Calculated properties

SnHgAg₂S₂Se₂ in Fmm2, -1.2% biaxial strain in the (001) plane by PET-OMAD-S (machine-learned potential) => cell volume per atom 25 Å³/atom
zinc telluride in R3m by Stillinger-Weber (force field) => cell volume per atom 28 Å³/atom [measured: ZnTe (F-43m): volume 28.08 Å³/atom (diffraction)]